## intermetallic Y3Ag4 in R-3
PET-OMat-S (machine-learned potential) results
remark: without LO-TO splitting
ω_max(Γ): 156 cm⁻¹

## Bi2Se2Te, free-standing 2D crystal, biaxial strain ε∥ = -1.6%
LDA results
remark: without LO-TO splitting
ω_max(Γ): 181 cm⁻¹

## tantalum molybdenum carbide (Ta3MoC4) in Pm-3m
PET-OMat-S (machine-learned potential) results
remark: without LO-TO splitting
ω_max(Γ): 595 cm⁻¹

## SiC in Fmmm
PET-MAD-S 1.6 (machine-learned potential) results
remark: without LO-TO splitting
ω_max(Γ): 1158 cm⁻¹
experiment: SiC (3-layer polytype, F-43m): highest zone-centre phonon 795 cm⁻¹ (Raman)

## lead zirconium titanium oxide (Pb2ZrTiO6) in P4/mmm
PBEsol results
remark: without LO-TO splitting
ω_max(Γ): 741 cm⁻¹

## cubic perovskite PbHfO3
PBEsol results
remark: doubtful; without LO-TO splitting
ω_max(Γ): 568 cm⁻¹

## bismuth sulfide (Bi2S3), free-standing 2D crystal, biaxial strain ε∥ = +1%
PET-OMat-S (machine-learned potential) results
remark: without LO-TO splitting
ω_max(Γ): 287 cm⁻¹

## rock-salt GaAs in Fm-3m
revPBE+D3(BJ) results
remark: without LO-TO splitting
ω_max(Γ): 145 cm⁻¹
experiment: GaAs (F-43m): highest zone-centre phonon 269.1 cm⁻¹ (polycrystal, 295 K, micro-Raman)

## HgZn3S3Se in P3m1
PET-OMat-S (machine-learned potential) results
remark: without LO-TO splitting
ω_max(Γ): 315 cm⁻¹

## magnesium bromide (MgBr2), free-standing 2D crystal
AM05 results
remark: without LO-TO splitting
ω_max(Γ): 343 cm⁻¹

## magnesium niobium oxide (MgNb2O6) in P-42_1m
MACE-MPA-0 (machine-learned potential) results
remark: without LO-TO splitting
ω_max(Γ): 853 cm⁻¹
experiment: MgNb2O6 (Pbcn): highest zone-centre phonon 906.8 cm⁻¹ (powder, doped, Raman)

## thorium technetium silicide (ThTc2Si2) in I4/mmm, (001) biaxial strain, ε∥ = +1.6%, ε⊥ = 0
SevenNet-l3i5 (machine-learned potential) results
remark: without LO-TO splitting
ω_max(Γ): 326 cm⁻¹

## Mg3Cd in Pm-3m
CHGNet 0.3.0 (machine-learned potential) results
remark: without LO-TO splitting
ω_max(Γ): 177 cm⁻¹

## tantalum niobium carbide (TaNbC2) in P-6m2
SevenNet-0 (machine-learned potential) results
remark: without LO-TO splitting
ω_max(Γ): 590 cm⁻¹

## tetragonal HfO2, (110) biaxial strain, ε∥ = +3%, ε⊥ = 0
PBE results
remark: without LO-TO splitting
ω_max(Γ): 623 cm⁻¹
experiment: unstrained HfO2 (P21/c): highest zone-centre phonon 773 cm⁻¹ (Raman scattering)

## AuAsS in Pnma
MACE-MPA-0 (machine-learned potential) results
remark: doubtful: it relaxed to a cell whose proportions differ from the given one's by over 8%; without LO-TO splitting
ω_max(Γ): 317 cm⁻¹

## L12 PdAu3 in Pm-3m, +3% uniaxial strain along [001], other dimensions held
PET-OMat-S (machine-learned potential) results
remark: without LO-TO splitting
ω_max(Γ): 146 cm⁻¹

## yttrium scandium indium nitride (YSc2In2N5) in R-3m
PBEsol results
remark: without LO-TO splitting
ω_max(Γ): 598 cm⁻¹

## chalcopyrite ZnSnAs2 in I-42d, at 6 GPa
PBE results
remark: without LO-TO splitting
ω_max(Γ): 263 cm⁻¹

## Cd2STe in P3m1, +1.5% biaxial strain in the (0001) plane, other dimensions held
Stillinger-Weber (force field) results
remark: without LO-TO splitting
ω_max(Γ): 338 cm⁻¹

## scandium niobium oxide (ScNbO4) in P-4m2
MACE-MPA-0 (machine-learned potential) results
remark: without LO-TO splitting
ω_max(Γ): 612 cm⁻¹

## Zn3Bi2S2Cl8 in C2/m
LDA results
remark: without LO-TO splitting
ω_max(Γ): 416 cm⁻¹

## platinum cobalt nickel silicide (PtCoNi2Si8) in P4mm
PET-OMat-S (machine-learned potential) results
remark: without LO-TO splitting
ω_max(Γ): 396 cm⁻¹

## cobalt nickel silicide (CoNiSi2) in P4/mmm, -3.6% biaxial strain parallel to (100)
PET-OMat-S (machine-learned potential) results
remark: without LO-TO splitting
ω_max(Γ): 379 cm⁻¹

## Mo4S4Se3Te in Pm
GFN1-xTB (tight binding) results
remark: doubtful: it relaxed to a cell whose proportions differ from the given one's by over 8%; without LO-TO splitting
ω_max(Γ): 373 cm⁻¹

## scandium gallium nitride (ScGaN2) in R-3m, (0001) biaxial strain, ε∥ = +1%, ε⊥ = 0
PBE results
remark: without LO-TO splitting
ω_max(Γ): 604 cm⁻¹

## KTaO3 in Pm-3m
PBE results
remark: without LO-TO splitting
ω_max(Γ): 510 cm⁻¹
experiment: highest zone-centre phonon 838 cm⁻¹ (cubic perovskite, 295 K, infrared reflectance)

## magnesium zinc oxide (MgZnO2) in P-6m2
PET-OMAD-S (machine-learned potential) results
remark: without LO-TO splitting
ω_max(Γ): 506 cm⁻¹

## Co3Pt2Ni3 in P-4m2
EAM (force field) results
remark: without LO-TO splitting
ω_max(Γ): 283 cm⁻¹

## MgPbSSe in R3m, -1.6% biaxial strain in the (11-20) plane
PBE results
remark: without LO-TO splitting
ω_max(Γ): 234 cm⁻¹

## Pb6SSe4Te in P-6m2
PBE results
remark: without LO-TO splitting
ω_max(Γ): 183 cm⁻¹

## Zr2Nb2Si3Ge in Pm
PET-MAD-S 1.6 (machine-learned potential) results
remark: without LO-TO splitting
ω_max(Γ): 427 cm⁻¹